Simulation summary

compound & space group & system & theory & remark & result & lab value \\
\hline
Ti$_{2}$Pt$_{2}$AlSb & I$\bar{4}$2d & - & r2SCAN meta-GGA & - & calculated smallest direct gap 0.953 eV & - \\
CaAlGaSe$_{4}$ & Ama2 & - & HSE06 hybrid DFT & - & calculated smallest direct gap 3.415 eV & - \\
LaScIn2O6 & R-3 & +0.8% uniaxial strain along [11-20] & PBEsol0 & - & calculated smallest direct gap 5.111 eV & - \\
RbLiCdTe$_{2}$ & I$\bar{4}$m2 & - & DD-PBE0 & - & calculated smallest direct gap 2.341 eV & - \\
Mg$_{3}$ZnSe$_{4}$ & Amm2 & +2% equibiaxial strain in (010) & DFT (PBEsol) & - & calculated smallest direct gap 1.855 eV & - \\
SbRhF$_{6}$ & R$\bar{3}$ & - & HSE06 hybrid DFT & - & calculated smallest direct gap 3.448 eV & - \\
Cd5HgSe4Te2 & P3m1 & +1.5% uniaxial strain along [11-20] & HSE06 hybrid DFT & - & calculated smallest direct gap 0.512 eV; energy relative to the unstrained cell 0.921 meV/atom; uniaxial stress, positive in tension 0.631 GPa & - \\
SnGeS$_{4}$ & I$\bar{4}$ & +4.5% (100) biaxial strain, out-of-plane dimension fixed & HSE06 hybrid DFT & - & calculated smallest direct gap 3.290 eV & - \\
BaMg$_{5}$P$_{4}$ & P$\bar{3}$m1 & - & DFT-LDA & - & calculated smallest direct gap 1.411 eV & - \\
MgZnSSe & P63mc & at 1 GPa & GLLB-SC & - & calculated smallest direct gap 3.479 eV & - \\
AgZn2GaSe4 & I-42m & +2.4% uniaxial strain along [110], other dimensions held & HSE06 hybrid DFT & - & calculated smallest direct gap 1.682 eV; energy relative to the unstrained cell 4.113 meV/atom; uniaxial stress, positive in tension 2.235 GPa & - \\
cubic Sr$_{2}$Si & - & -0.8% equibiaxial strain in (001) & r2SCAN meta-GGA & - & calculated smallest direct gap 0.466 eV & - \\
Hf$_{2}$S$_{3}$Se & Pm & - & HLE17 & - & calculated smallest direct gap 1.323 eV & - \\
BeZn$_{3}$Te$_{4}$ & P$\bar{4}$3m & +3% (001) biaxial strain, out-of-plane dimension fixed & TM & - & calculated smallest direct gap 1.784 eV & - \\
CdInPS & R3m & - & PBEsol0 & - & calculated smallest direct gap 2.074 eV & - \\
InGa$_{4}$Sb$_{5}$ & Imm2 & in the InAl$_{4}$Sb$_{5}$ lattice & r2SCAN meta-GGA & doubtful: the gap is so narrow that the bands may be crossed or inverted & calculated smallest direct gap 0.126 eV & - \\
Hf$_{3}$ZrO$_{8}$ & P$\bar{4}$m2 & - & TM & - & calculated smallest direct gap 4.445 eV & - \\
MgBi$_{2}$S$_{6}$ & C2/m & - & B1WC & - & calculated smallest direct gap 1.457 eV & - \\
HfPtSi & F$\bar{4}$3m & 5 GPa & RS-DDH & - & calculated smallest direct gap 2.546 eV & - \\
CsScSe2 & R-3m & - & TASK & - & calculated smallest direct gap 2.894 eV & - \\
Li2BeSnSe4 & I-4 & - & HSE12s & - & calculated smallest direct gap 2.890 eV & - \\
CuLuSe2 & P3m1 & on the lattice of CuGaSe2 & r2SCAN+SOC & - & calculated smallest direct gap 0.795 eV & - \\
Zn4TaNbN6 & C2 & - & HISS & - & calculated smallest direct gap 3.651 eV; hole mass (harmonic mean over directions) 0.739 m_e; shear modulus (Hill average) 67.82 GPa; Young's modulus (Hill average) 180.6 GPa; Poisson's ratio (Hill average) 0.331; longitudinal speed of sound in a polycrystal 6.199 km/s & - \\
SrSe & P6$_{3}$/mmc & - & rVV10 & - & calculated smallest direct gap 2.390 eV & SrSe (NaCl structure, Fm-3m): smallest direct gap = 4.47 eV (2 K, at X) \\
Cd$_{3}$Zn$_{3}$S$_{2}$Te$_{4}$ & Cm & +1.5% equibiaxial strain in (001) & HSE06 hybrid DFT & - & calculated smallest direct gap 1.056 eV; energy relative to the unstrained cell 3.582 meV/atom; mean in-plane stress, positive in tension 1.304 GPa & - \\
stannite Cu$_{2}$GeS$_{4}$Zn & I$\bar{4}$2m & (001)-plane biaxial strain: -0.5% & HSE06 hybrid DFT & - & calculated smallest direct gap 1.729 eV; energy relative to the unstrained cell 0.296 meV/atom; mean in-plane stress, positive in tension -0.511 GPa & unstrained Cu2GeS4Zn (stannite, I-42m): band gap = 2.25 eV (300 K, direct) \\
marcasite FeS2 & Pnnm & at 4 GPa & DFT (PBEsol) & - & calculated smallest direct gap 1.289 eV & - \\
Pb$_{2}$MgSnTe$_{4}$ & R3m & - & HSE06 hybrid DFT & - & calculated smallest direct gap 0.887 eV; hole mass (harmonic mean over directions) 0.129 m_e & - \\
LaInSe$_{2}$ & R$\bar{3}$m & - & M06-SX & - & calculated smallest direct gap 2.165 eV & - \\
HgCd$_{3}$Te$_{4}$ & Amm2 & - & DD-RSH-CAM & - & calculated smallest direct gap 1.138 eV & Cd0.75Hg0.25Te (alloy, F-43m): optical gap = 1.03 eV (film, electrodeposited, annealed at 300 C, optical absorption) \\
In$_{3}$AlP$_{2}$N$_{2}$ & Pmm2 & - & HSE06 hybrid DFT & - & calculated smallest direct gap 0.408 eV & - \\
WMoS$_{4}$ & P$\bar{6}$m2 & uniaxial strain ∥ [11$\bar{2}$0]: -1% & revPBE0 & - & calculated smallest direct gap 2.753 eV & unstrained Mo0.5W0.5S2 (alloy, 2H, P63/mmc): smallest direct gap = 1.94 eV (80 K, reflectance spectroscopy) \\